First-principles data

CrYS3 [Pnma] was studied in r2SCAN, where its formation enthalpy equals -1.71 eV atom⁻¹.
Within r2SCAN, the (0001) face of MgHfO3 (magnesium hafnate) [R-3] is found to have a VBM depth below vacuum of 6.05 eV.
In experiments on Ti2CaO4 (Cmcm), the volume is 10.87 Å³/atom (diffraction). Ti2CaO4 [Cmcm] was studied in HSE06, where its atomic volume equals 10.9 A^3/atom.
ScMnN2 [P21/c] was studied in HSE06, where its net spin moment equals 0.00 μB/atom.
Within r2SCAN+DMFT at 600 K, monoclinic sodium nickel dioxide (double counting: following, bands: r2scan, kelvin: 600) is found to have a magnetic-ion share of the DOS at whichever edge of that gap has the smaller share of 54 %.
Within r2SCAN+U+rVV10, SnNi3O5 [P21/m] is found to have a largest local moment of 1.66 μ_B, a μ_0M_s of 0.00 T and an energy gain of the FM state over the most stable alternative spin configuration of -101 meV per magnetic atom.
Ag2RhHfO5 [P63mc] was studied in r2SCAN (remark: the magnetic order is undecided), where its largest local moment equals 0.44 μ_B, its μ_0M_s equals 0.11 T, its magnitude of the spin polarisation P at the Fermi energy equals 90 % and its energy gain of the FM state over the most stable alternative spin configuration equals 0.0 meV per magnetic atom.
Within r2SCAN, GeMo2N4 [R3m] is found to have a calculated energy gap of 0.33 eV.
Al7O2F17 [C2] was studied in r2SCAN, where its bulk modulus K equals 112 GPa.
ZnB4Sb3 [P1] was studied in r2SCAN+rVV10, where its calculated density equals 5.78 g/cm3, its energy relative to the most stable decomposition products equals 67 meV/atom, its atomisation energy per atom equals 4.36 eV atom⁻¹ and its N(E_F) equals 0.15 per eV per atom.
CuGe3 [R-3m] was studied in r2SCAN, where its net spin moment equals 0.00 μB/atom.
AlPt4Hf [I4/mmm] was studied in r2SCAN, where its calculated density equals 17.68 g/cm3, its energy relative to the most stable decomposition products equals 13 meV/atom, its atomisation energy per atom equals 6.58 eV atom⁻¹ and its N(E_F) equals 0.10 per eV per atom.
Within r2SCAN+rVV10, CuCoAuSe3 [P21/c] is found to have a calculated density of 8.86 g/cm3, an energy relative to the most stable decomposition products of 65 meV/atom, an atomisation energy per atom of 3.70 eV atom⁻¹ and a N(E_F) of 0.27 per eV per atom.
Within r2SCAN, Lu2MgSnO6 [P21/c] is found to have a calculated density of 8.42 g/cm3, an energy relative to the most stable decomposition products of 26 meV/atom and an atomisation energy per atom of 6.14 eV atom⁻¹.
Within r2SCAN, Al4Mn3WSi4 [C2/m] is found to have a calculated density of 6.22 g/cm3, an energy relative to the most stable decomposition products of 57 meV/atom, an atomisation energy per atom of 4.47 eV atom⁻¹ and a N(E_F) of 0.21 per eV per atom.
Within r2SCAN, the (101) face of TcTi3O8 [C222] is found to have a surface energy γ of 0.86 J m-2.
Within r2SCAN, In2W3Ti5 [R-3m] is found to have a net spin moment of 0.00 μB/atom.
ScYSr3As4 [P-43n] was studied in r2SCAN, where its calculated density equals 4.37 g/cm3, its energy relative to the most stable decomposition products equals 115 meV/atom and its atomisation energy per atom equals 4.19 eV atom⁻¹.
Within r2SCAN, ZrSr3Se5 [C2/c] is found to have an atomic volume of 30.8 A^3/atom.
Within r2SCAN, AgHf2O6B [P21/m] is found to have an atomic volume of 13.1 A^3/atom.
Within r2SCAN, Nb5CuB3 [I4/mcm] is found to have a formation enthalpy of -0.48 eV atom⁻¹.
CaMg5Bi3 [P2/m] was studied in r2SCAN, where its formation enthalpy equals -0.45 eV atom⁻¹.
ZnGe2P2 [P1] was studied in r2SCAN+rVV10, where its calculated energy gap equals 1.13 eV.
Within r2SCAN, CuV [P4/mmm] is found to have an atomic volume of 13.4 A^3/atom.